Calculated properties

Formula; Space group; System; Method; Remark; Result; lab value
tetragonal Ta-Ru-Al compound Ta3Ru2Al; No. 123; -; r²SCAN; -; DOS within ~0.2 eV of E_F 0.594 states/eV per atom; -
SrSnO3; Imma; Si substituting for O (3-fold site), 1 in 18; PBE0; doubtful; theoretical largest eigenvalue gap in the neighborhood of the Fermi level 1.581 eV; undoped SrSnO3 (perovskite, Pnma): optical gap 4.06 eV
trigonal titanium manganese telluride Ti2MnTe6; No. 164; neutral native Mn interstitial, calculated in a cell of 36 atoms; rVV10; -; "DOS within ~0.4 eV of E_F 0.674 states/eV per atom; spin polarization near E_F -8.46 %; net spin magnetic moment per cell 14.89 μB; largest on-site spin moment 3.656 μB"; -
C15 lanthanum dialuminide; -; Pb dopant on an Al site, sublattice concentration 1/32; GGA-PBEsol; -; energy of substitution 0.40 eV; -
Ca2CuO3; Immm; -; r²SCAN; -; "cell parameter a 3.248 angstrom; unit-cell parameter b 3.785 angstrom; lattice parameter c 12.10 angstrom"; a = 3.259, b = 3.779, c = 12.239 Å (diffraction, on the paper's own axes)
tetragonal Hf-Cu compound Hf5Cu3; No. 123; neutral N interstitial, 32-atom cell, Hf-rich growth conditions; GGA-PBEsol; -; defect formation energy -2.54 eV; -
tetragonal Sr-Au-Sn compound Sr3Au2Sn; No. 123; (110) surface, 10.7 Å thick film; HSE12; -; theoretical bandgap 0.00 eV; -
cubic Ca2SiGeO6; No. 225; -; GGA-PBEsol; -; B_0 211 GPa; -
orthorhombic Ti-Mo-Pt-Al compound TiMo5PtAl; No. 25; -; r2SCAN-L; -; volume per atom 15.5 Å3/atom; -
orthorhombic CsH2I; No. 59; (010) surface, 11.1 Å thick film; GGA-PBEsol; -; surface formation energy 0.11 J m⁻²; -
W7Ag; Cmmm; -; GGA-PBEsol; -; DOS within ~0.2 eV of E_F 0.488 states/eV per atom; -
tetragonal Ru-Pt compound RuPt8; No. 139; (110) surface, 11.7 Å thick film; HISS; doubtful: it includes the strain energy of another functional's geometry; surface formation energy 1.94 J m⁻²; -